First-principles data

compound & symmetry & case & theory & remark & result & lab value \\
\hline
(11-20) HfSnGe2 surface & R3m & 4.3 Å slab & PET-OMat-S (machine-learned potential) & doubtful: the cells may differ in a second way, such as a distortion that only some of them made, so their differences needn't come from the stated change & surface energy 0.47 J/m2 & - \\
3R-MoS2 & R3m & - & rev-vdW-DF2 & - & volume 18.0 Å³/atom & volume = 17.68 Å³/atom (diffraction) \\